Calculated properties

[r2SCAN+U] LaMnF6 (P-1): mass density = 4.63 g/cm^3, formation energy ΔEcp relative to the most competing phases = 12 meV/atom
[r²SCAN] Pd2NiO3 (Pnma): mass density = 7.59 g/cm^3, formation energy ΔEcp relative to the most competing phases = 37 meV/atom, cohesive energy = 4.32 eV/atom
[r2SCAN+rVV10] Cd5Hg3Pd5S3 (Pmmm): mass density = 9.98 g/cm^3, cohesive energy = 2.87 eV/atom, DOS at the Fermi level = 0.276 per eV per atom
[r2SCAN+rVV10] monoclinic VO2 (P21/c): V/N = 9.7 A^3/atom [experiment: volume 9.79 Å³/atom (diffraction)]
[r²SCAN] YPaZr2O8 (I-4): V/N = 12.2 A^3/atom
[r²SCAN] TaAs (I41md): computed bandgap energy = 0.00 eV
[GGA-PBEsol] NiAl2O4 (P4122): magnetic moment = 0.00 Bohr magnetons per atom
[r²SCAN] Co3V5Y (Pmm2): magnetic moment = 0.09 Bohr magnetons per atom
[r²SCAN] Ir9Rh3Fe4 (Pm-3n): V/N = 13.7 A^3/atom
[PBEsol+DMFT at 600 K, paramagnetic] CoLiN (Pnma), double counting: following, bands: pbesol, kelvin: 600: Eg (DMFT, paramagnetic) = 0.0 eV, mass enhancement m*/m from DFT+DMFT = 1.45, DMFT Sommerfeld coefficient per mole of formula units = 6.4 mJ/(mol K²), DMFT long-time local moment along one axis in the paramagnetic state, maximum over sites = 0.28 Bohr magnetons, largest instantaneous local magnetic moment along one axis from DMFT = 1.60 Bohr magnetons
[r²SCAN] SnPdGe (P3m1): formation energy per atom = -0.31 eV/atom
[r2SCAN+rVV10] Cu2TiO6Se (Pbcm): highest magnetic moment on any atom = 0.65 Bohr magnetons, μ_0M_s = 0.00 T, magnetic energy difference ΔE = E_other − EFM (lowest-energy other order) = -15 meV per magnetic atom
[r2SCAN+rVV10] MoNbZrS5 (Cmcm): mass density = 4.90 g/cm^3, formation energy ΔEcp relative to the most competing phases = 32 meV/atom, cohesive energy = 5.63 eV/atom
[r2SCAN+U] gamma-LiFeO2 (I41/amd): bulk modulus = 140 GPa [experiment: LiFeO2 (disordered rock salt, Fm-3m): bulk modulus 152.8 GPa (300 K, synchrotron powder XRD)]
[r²SCAN] Ta2MgN4 (P-3m1): magnetic moment = 0.00 Bohr magnetons per atom
[r²SCAN] AlPO4-34: computed minimum direct band gap = 6.53 eV
[G0W0@HSE06 with spin-orbit coupling] ordered InSb0.5As0.5 (P-4m2): E_inv (G0W0, negative for inverted bands) = 0.09 eV, G₀W₀ margin of the topological class = 0.09 eV, lasting inversion energy from one-shot GW = 0.09 eV
[r2SCAN+U] MoNb3O8 (Cm): formation energy per atom = -2.65 eV/atom
[r2SCAN+U] LaNi2O5N (P-1): V/N = 13.2 A^3/atom
[r2SCAN+rVV10] InSe (C2/c): magnetic moment = 0.00 Bohr magnetons per atom
[r2SCAN+rVV10] CrS2 (C2/m): highest magnetic moment on any atom = 2.76 Bohr magnetons, μ_0M_s = 0.00 T, magnetic energy difference ΔE = E_other − EFM (lowest-energy other order) = -10.1 meV per magnetic atom
[r2SCAN+rVV10] AgSc2O6P (P21/c): formation energy per atom = -2.87 eV/atom
[r2SCAN+U] OsFeCo2O6 (R3): V/N = 10.4 A^3/atom
[r2SCAN+DMFT at 600 K] NiRbO2 (P-1), double counting: following, bands: r2scan, kelvin: 600: proportion of states on the magnetic ions at that gap's poorer edge = 55 %
[r²SCAN] BaCrHfO6 (P-1): V/N = 14.1 A^3/atom
[GGA-PBEsol] Al3CrC3 (R3m): V/N = 11.2 A^3/atom
[r²SCAN] AlMgGeN3 (P61): mass density = 4.09 g/cm^3, cohesive energy = 4.93 eV/atom
[r2SCAN+rVV10] AgBSe2 (I-42d): mass density = 6.09 g/cm^3, cohesive energy = 3.85 eV/atom
[r2SCAN+rVV10] BiAuCa (P63/mmc): computed bandgap energy = 0.00 eV
[r²SCAN] Ga2SiN3 (P21/c): magnetic moment = 0.00 Bohr magnetons per atom
[r²SCAN] Heusler SnTiRu2: mass density = 10.02 g/cm^3, cohesive energy = 5.78 eV/atom
[r2SCAN+U] Cu8GeSi3O16 (C222): elastic shear modulus = 63 GPa, Young's modulus (Y) = 160 GPa